Simulation summary

Crystal & Symmetry & Case & Functional & Volume [Å³ per atom] & observed \\
\hline
monoclinic K$_2$NaH$_2$F & Cm & +2.4% biaxial strain in the (001) plane & PET-MAD-S 1.6 (machine-learned potential) & 19.1 & - \\
cubic ReSi (rhenium silicide) & P2$_1$3 & - & MACE-MPA-0 (machine-learned potential) & 14.0 & volume = 13.61 Å³/atom (diffraction) \\
ilmenite-type MgGeO$_3$ & - & +1% uniaxial strain along [0001] & rigid-ion Morse (force field) & 10.0 & unstrained MgGeO3 (R-3): volume = 9.67 Å³/atom (diffraction) \\
NbGe2 & Fddd & - & DFT-r2SCAN & 16.3 & - \\